According to HSE06@PBE, an ultrathin sheet of BiSbTe3 in P21/m (2-layer-thick film) has an ionization potential of 4.88 eV. According to r²SCAN+rVV10, an ultrathin sheet of CdI2-type SnSe2 (2-layer-thick film) has an ionization potential of 6.27 eV. At the HSE06@PBE level, the (110) surface of GeSiO4 in C2221 (15.2 Å film) shows an ionization potential of 9.64 eV. At the GGA-PBE level, a sheet of InS shows an ionization potential of 6.36 eV. At the PBE+D3(BJ) level, Si2CGe(11-20) surface in P3m1 (8.7 Å thick) shows an ionization potential of 4.45 eV. At the GGA-PBEsol level, the (010) surface of In3PAs2 in Imm2 (6.4 Å film) shows an ionization potential of 5.04 eV. At the GGA-PBE level, an ultrathin sheet of Hf2ZrS4Te2 shows an ionization potential of 5.53 eV. At the DFT-LDA level, a sheet of MnBi2Te4 in R-3m (1 layer) shows an ionization potential of 4.84 eV. According to GGA-PBE, trigonal Te(0001) surface in P3121 (6.0 Å thick) has an ionization potential of 5.62 eV. Experimentally, Te (P3121) has an ionisation energy of 4.9 eV (photoemission threshold). According to HSE06@PBE, an ultrathin sheet of tetragonal BiOCl (2-layer-thick film) has an ionization potential of 8.21 eV. At the PW91 level, zinc-blende CdS(110) surface (8.4 Å thick) shows an ionization potential of 6.13 eV. In experiments on CdS (phase not stated), the ionisation energy is 6.7 eV (single crystal, (110) face, 1x1 surface). At the GGA-PBEsol level, Si(001) surface in C2/m (hydrogen-terminated film, 4.7 Å thick) shows an ionization potential of 5.22 eV. According to PBE+D3, ordered Cd0.25Zn0.75O(11-20) surface in P3m1 (8.2 Å thick) has an ionization potential of 5.85 eV. At the GGA-PBE level, ordered GaP0.25As0.75(010) surface in Cm (10.1 Å thick) shows an ionization potential of 5.00 eV. At the GGA-PBE level, an ultrathin sheet of MoS2 shows an ionization potential of 5.92 eV. At the GGA-PBEsol level, rutile TiO2(110) surface (16.2 Å thick) shows an ionization potential of 7.34 eV. Experimentally, it has an ionisation energy of 8 eV ((110) face). According to HSE06@PBE, Li3AgPCl(11-20) surface in R3m (7.1 Å thick) has an ionization potential of 4.97 eV. At the HSE06@PBE level, InGaAlAs3(010) surface in Imm2 (4.2 Å thick) shows an ionization potential of 5.61 eV. At the r²SCAN level, the (010) surface of BaSeO3 in P21/m (8.5 Å film) shows an ionization potential of 6.21 eV. At the GGA-PBEsol level, the (11-20) surface of Sr2PH in P3m1 (6.6 Å film) shows an ionization potential of 3.20 eV. According to GGA-PBE, a (001)-oriented film of SnO2 (t ≈ 8 Å, outermost Sn atoms replaced with V) has an ionization potential of 5.18 eV. At the HSE06@PBE level, Cs2SnBr2I4(110) surface in Imm2 (19.8 Å thick) shows an ionization potential of 6.26 eV. At the revPBE+D3(BJ) level, the (010) surface of CdP4 in P21/c (5.1 Å film) (remark: doubtful: the cells may differ in a second way, such as a distortion that only some of them made, so their differences needn't come from the stated change) shows an ionization potential of 5.10 eV. According to r²SCAN, half-Heusler YPtBi(110) surface (4.8 Å thick) has an ionization potential of 3.46 eV. At the GGA-PBEsol level, monoclinic LiYO2(010) surface in P21/c (6.1 Å thick) shows an ionization potential of 4.60 eV. According to GGA-PBEsol, a sheet of MoTe2 has an ionization potential of 4.93 eV. According to PBE+D3(BJ), an ultrathin sheet of PbO in Pmn21 (3-layer-thick film) has an ionization potential of 4.57 eV. At the rSCAN level, a sheet of BiSbSeTe2 in R3m (1 layer) (remark: doubtful) shows an ionization potential of 5.36 eV. At the rev-vdW-DF2 level, ordered Sc0.5Al0.5N(001) surface in I41/amd (4.2 Å thick) shows an ionization potential of 3.85 eV. According to WC, an ultrathin sheet of GaSe has an ionization potential of 5.76 eV. At the HSE06@PBE level, the (100) surface of In4GaP5 in Imm2 (4.1 Å film) shows an ionization potential of 5.84 eV. According to GGA-PBEsol, the (11-20) surface of Ge2TeSe in R3m (4.0 Å film) has an ionization potential of 4.61 eV.